First-principles data

crystal; symmetry; case; measured; method; volume [Å³ per atom]
In2GaAlAs4; Pm; -3% biaxial strain in the (100) plane; -; SevenNet-l3i5 (machine-learned potential); 26
orthorhombic tridymite (SiO2); C222_1; +1% biaxial strain in the (001) plane; unstrained SiO2 (C2221): volume 15.08 Å³/atom (diffraction); non-SCC DFTB (tight binding); 14
NaNbSe2; P6_3/mmc; -; volume 20.10 Å³/atom (diffraction); PET-MAD-S 1.6 (machine-learned potential); 20
InAlN2; P3m1; at 1.5 GPa; -; PET-OMat-S (machine-learned potential); 13
LuSc2N3; P-3m1; -; -; PET-OMat-S (machine-learned potential); 12
AlB2-type CrB2; P6/mmm; at 4 GPa; CrB2 (P6/mmm) at ambient pressure: volume 7.82 Å³/atom (diffraction); DFT-PBE; 8
ordered Ge0.5Si0.5O2; C2; +3% biaxial strain in the (001) plane; -; DFT-PBE; 17
TiPt3Si4; Pm; -; -; DFT-r2SCAN; 15
chalcopyrite AgInS2; I-42d; -3% biaxial strain in the (110) plane; unstrained AgInS2 (I-42d): volume 24.16 Å³/atom (diffraction); DFT-PBEsol; 23
Ni6Al7In2; R3; -; -; PET-OMAD-S (machine-learned potential); 14
ordered Ge0.25Si0.75; P2/m; -2.4% biaxial strain in the (100) plane; -; DFT (LDA); 20
Mg6CdZnO8; P4/mmm; -; -; DFT-PBE; 10